Computed values

| Crystal | Symmetry | lab value | Method | Result |
|---|---|---|---|---|
| Hg2HfCl6 (mercury hafnium chloride) | C2/m | - | HSE06+D3 | calculated direct gap Eg^dir 3.30 eV; density 4.99 g/cc; signed distance to the hull of all other phases (positive above) 37 meV/atom |
| cubic HfCaF6 | - | - | DFT (r2SCAN) | calculated direct gap Eg^dir 8.25 eV |
| TlLa2F7 | Immm | - | DFT (r2SCAN) | calculated direct gap Eg^dir 4.63 eV |
| wolframite-type magnesium tungsten oxide | - | band gap 4.06 eV (wolframite, monoclinic) | r2SCAN+U | calculated direct gap Eg^dir 4.04 eV |
| NaMgSb (sodium magnesium antimonide) | P4/nmm | - | hybrid DFT (HSE06) | calculated direct gap Eg^dir 1.69 eV |
| HgAl2O4 (mercury aluminum oxide) | Fd-3m | - | hybrid DFT (HSE06) | calculated direct gap Eg^dir 2.92 eV |
| LiCo2FeO4 (lithium cobalt iron oxide) | I-42m | - | DFT (r2SCAN) | calculated direct gap Eg^dir 1.06 eV |
| K3NbWO7 (potassium niobium tungsten oxide) | Pnnm | - | hybrid DFT (HSE06) | calculated direct gap Eg^dir 3.19 eV |